Task: estimate the r2SCAN+rVV10 result for MoW2Co (Ama2).
Answer: volume per atom 14.5 Å^3/atom

Q: What does GFN1-xTB (tight binding) give for SnGe (Imm2)?
A: The volume per atom is 28.2 Å^3/atom.

In the lab, MgTe (P63mc) shows a volume of 32.42 Å³/atom (diffraction).
Q: What does WC give for rock-salt MgTe?
A: The volume per atom is 26.3 Å^3/atom.

Task: estimate the r2SCAN+D3(BJ) result for Hf2TiSe3S3 (P1) (at 4.5 GPa).
Answer: volume per atom 20.7 Å^3/atom

Task: estimate the HISS result for Hg4Se2STe (Pm).
Answer: volume per atom 29.3 Å^3/atom

Q: What does PET-OMat-S (machine-learned potential) give for Y2RuFeZn (Imm2)?
A: The volume per atom is 19.3 Å^3/atom.

Task: estimate the rVV10 result for Hf2SnVSe8 (P3m1).
Answer: volume per atom 24.9 Å^3/atom

Q: What does BEEF-vdW give for K2CdSiTe4 (I-42m)?
A: The volume per atom is 35.3 Å^3/atom.